{"formula": "orthorhombic InGaPSb", "sg": "Pmm2", "case": "+2.4% biaxial strain in the (100) plane, other dimensions held", "xc": "GGA-PBE", "remark": "without LO-TO splitting", "highest zone-center phonon [cm⁻¹]": 274}
{"formula": "WSe2", "case": "2D slab, on the lattice of WS2", "xc": "GGA-PBE", "hole mass (harmonic mean over directions) [m_e]": 0.518}
{"formula": "orthorhombic Ga2AlAs3", "sg": "Imm2", "case": "-0.8% biaxial strain in the (001) plane", "xc": "HSE06@PBE", "calculated band gap [eV]": 1.66}
{"formula": "MnP-type WP", "case": "at 6 GPa", "experiment": "WP (Pnma) at ambient pressure: volume 14.39 Å³/atom (diffraction)", "xc": "GGA-PBE", "volume [Å³ per atom]": 14.3}
{"formula": "Sn3V2O8", "case": "2D slab, +3.6% biaxial strain in its plane", "xc": "revPBE", "ionization energy [eV]": 5.47}
{"formula": "hexagonal WSe3", "sg": "P6/mmm", "xc": "HSE", "calculated band gap [eV]": 0.00}
{"formula": "trigonal NaAgBr2", "sg": "P3m1", "xc": "vdW-DF2", "calculated smallest direct gap [eV]": 1.830}
{"formula": "Al3PAsSb", "sg": "P3m1", "xc": "PET-OMat-S (machine-learned potential)", "volume [Å³ per atom]": 24.7}
{"formula": "trigonal Ge2Au2Te5", "sg": "P-3m1", "case": "P-3m1 order with 14% unlike pairs", "xc": "vdW-DF2", "remark": "doubtful: it includes the strain energy of another functional's geometry", "energy relative to the P-3m1 order with 29% unlike pairs [meV/atom]": -33.55}
{"formula": "GaN", "experiment": "volume 11.52 Å³/atom (diffraction)", "xc": "Tersoff (force field)", "volume [Å³ per atom]": 11.4}
{"formula": "monoclinic ordered Mg0.5Zn0.5Cl2", "sg": "P2/m", "xc": "GLLB-SC", "remark": "doubtful", "electron effective mass [electron masses]": 0.51}
{"formula": "monoclinic Te2As2S", "sg": "C2/m", "case": "+2.4% biaxial strain in the (100) plane", "xc": "PET-OMat-S+D3(BJ) (machine-learned potential)", "volume [Å³ per atom]": 25.7}
{"formula": "trigonal ordered In0.5Sc0.5N", "sg": "P3m1", "xc": "SCAN", "calculated band gap [eV]": 1.79}
{"formula": "monoclinic ordered W0.6Mo0.4", "sg": "C2/m", "case": "+1.6% biaxial strain in the (001) plane, other dimensions held", "xc": "GGA-PBEsol", "density of states within about 0.2 eV of the Fermi level [states/eV per atom]": 0.534, "energy relative to the unstrained cell [meV/atom]": 16.68, "mean in-plane stress, positive in tension [GPa]": 10.52}
{"formula": "monoclinic Mg2GeSiN4", "sg": "P2_1", "xc": "PET-OMat-S (machine-learned potential)", "formation energy [eV per atom]": -0.93}
{"formula": "tetragonal Cu4GaVO8", "sg": "I-4m2", "xc": "PET-OMat-S (machine-learned potential)", "elastic constant C44 [GPa]": 29.54}